DFT-LDA gives CuAu-ordered GaSb$_{0.5}$As$_{0.5}$ (+1.12% shear strain between [110] and [001]) a lowest optical phonon at the zone centre (negative if imaginary) of 61.59 cm⁻¹.
DFT (r2SCAN) gives RhPtPb$_{4}$ in Cmme (remark: doubtful) a density of states within about 0.4 eV of the Fermi level of 0.480 states/eV per atom.
TPSS predicts that LaFe4Sb12 in Im-3 (+2.25% biaxial strain in the (111) plane) has a density of states within about 0.4 eV of the Fermi level of 0.338 states/eV per atom, a spin polarisation near the Fermi level of -49.14 % and a largest spin moment on one atom of 0.406 μB.
DFT (PBE) gives rock-salt ZrC a volume of 13 Å³/atom. Experiment gives it a volume of 12.98 Å³/atom (298 K, diffraction).
DFT (PBEsol) predicts that PbZnSeTe in R3m has a density of 7.838 g/cm³, a mean distance to the nearest neighbour of 2.839 Å, a lattice constant a of 4.131 Å, a lattice constant c of 20.60 Å and a mean distance from the Pb site to its 6 nearest neighbours of 3.112 Å.
AM05 predicts that VO2 in Imma has a largest spin moment on one atom of 0.965 μB.
LAK gives Co$_{2}$CuAl$_{2}$ in I4/mmm a density of states within about 0.2 eV of the Fermi level of 0.533 states/eV per atom, a spin polarisation near the Fermi level of -52.08 % and a largest spin moment on one atom of 1.647 μB.
DFT (PBE) gives RuNiCu$_{2}$ in Cm (-2% biaxial strain in the (100) plane) a longest distance from Ni to its first shell of neighbours of 2.664 Å and a strain normal to the (100) plane of 1.505 %.